DFT results

| Compound | Space group | System | experiment | Method | Remark | Formation energy [eV per atom] |
|---|---|---|---|---|---|---|
| TaMo2 | No. 227 | - | - | PET-OMat-S (machine-learned potential) | - | 0.04 |
| K4CuCl5 | No. 160 | - | - | vdW-DF-C09 | doubtful: it includes the strain energy of another functional's geometry | -1.68 |
| Cd2Hg3Te5 | No. 160 | - | - | DFT (r2SCAN) | - | -0.34 |
| Al2B4SbAs5 | Cm | - | - | rSCAN | doubtful: it includes the strain energy of another functional's geometry | 0.03 |
| NbVSe4 | No. 6 | - | - | DFT (r2SCAN) | doubtful: it includes the strain energy of another functional's geometry | -0.92 |
| RbAgSiCl6 | No. 149 | - | - | PBEsol+D3(BJ) | - | -1.23 |
| SrCrF6 | No. 166 | - | - | DFT-PBEsol | - | -3.05 |
| Hf2Ti3N5 | No. 139 | - | - | SCAN | doubtful: it includes the strain energy of another functional's geometry | -1.95 |
| MnPd3Ag4 | No. 71 | magnetic ordering: ferromagnetic | - | MS1 | doubtful: it includes the strain energy of another functional's geometry | -0.16 |
| Cu2HgSnS4 | No. 39 | - | - | PET-OMat-S (machine-learned potential) | - | -0.24 |
| LaPd2SbAs | No. 129 | - | - | hybrid DFT (HSE06) | - | -1.14 |
| GaB4P5 | No. 160 | - | - | PET-OMat-S (machine-learned potential) | - | -0.26 |
| Mg2Cd3S2Te3 | R3m | - | - | DFT-PBEsol | - | -0.65 |
| Ruddlesden-Popper distrontium titanate | No. 139 | - | formation enthalpy -2288 kJ/mol, or -3.387 eV/atom (298 K, Kubaschewski's thermochemical tables) | SevenNet-0 (machine-learned potential) | - | -3.09 |
| HfIr8 | No. 139 | - | - | DFT (r2SCAN) | - | -0.29 |
| barium platinate | No. 194 | - | - | DFT-PBEsol | - | -1.58 |